LAK run on hexagonal PbHg2 [P6/mmm], in the NaHg2 lattice finished: density of states within about 0.2 eV of the Fermi level = 0.345 states/eV per atom, mean Fermi velocity = 10.75 10⁵ m/s
PBEsol run on NaCl-type ScAs, under biaxial strain of +1% in the (001) plane finished: density of states within about 0.2 eV of the Fermi level = 0.138 states/eV per atom, Drude plasma energy (mean over directions) = 3.043 eV, Drude plasma energy (in the basal plane) = 3.018 eV, Drude plasma energy (along c) = 3.093 eV, resistivity times mean free path, ρλ (mean over directions) = 38.99 10⁻¹⁶ Ω m², resistivity times mean free path, ρλ (in the basal plane) = 39.49 10⁻¹⁶ Ω m²
PBE run on trigonal TiAl2 [P-3m1] finished: density of states within about 0.2 eV of the Fermi level = 0.955 states/eV per atom, mean Fermi velocity = 3.818 10⁵ m/s
PBE+D3(BJ) run on tetragonal CaCuO2 [P4/mmm] finished: density of states within about 0.2 eV of the Fermi level = 0.180 states/eV per atom, mean Fermi velocity = 6.570 10⁵ m/s
optB88-vdW run on bcc Li, under biaxial strain of -1.5% in the (001) plane finished: density of states within about 0.2 eV of the Fermi level = 0.484 states/eV per atom, mean Fermi velocity = 8.295 10⁵ m/s, Drude plasma energy (mean over directions) = 6.731 eV, Drude plasma energy (in the basal plane) = 6.744 eV, Drude plasma energy (along c) = 6.707 eV, resistivity times mean free path, ρλ (mean over directions) = 9.344 10⁻¹⁶ Ω m² [measured: unstrained Li (Im-3m): plasma energy 6.4 eV (by fitting optical data)]
PBEsol run on tetragonal LaMo2B2 [I4/mmm] finished: density of states within about 0.2 eV of the Fermi level = 0.283 states/eV per atom, Drude plasma energy (mean over directions) = 4.111 eV, Drude plasma energy (in the basal plane) = 4.868 eV, Drude plasma energy (along c) = 1.820 eV, resistivity times mean free path, ρλ (mean over directions) = 19.60 10⁻¹⁶ Ω m², resistivity times mean free path, ρλ (in the basal plane) = 14.71 10⁻¹⁶ Ω m²
PBE run on hexagonal MgB2, -0.5% uniaxial strain parallel to [11-20] finished: density of states within about 0.2 eV of the Fermi level = 0.233 states/eV per atom, mean Fermi velocity = 8.401 10⁵ m/s, Drude plasma energy (mean over directions) = 7.040 eV, resistivity times mean free path, ρλ (mean over directions) = 9.066 10⁻¹⁶ Ω m², energy relative to the unstrained cell = 0.292 meV/atom, uniaxial stress, positive in tension = -2.046 GPa [measured: MgB2 (P6/mmm): plasma energy 6.3 eV (roughly, along c, from the spectral weight below 1.7 eV, at room temperature, by ellipsometry and reflectivity, on a single crystal)]
WC run on hcp La finished: density of states within about 0.2 eV of the Fermi level = 1.883 states/eV per atom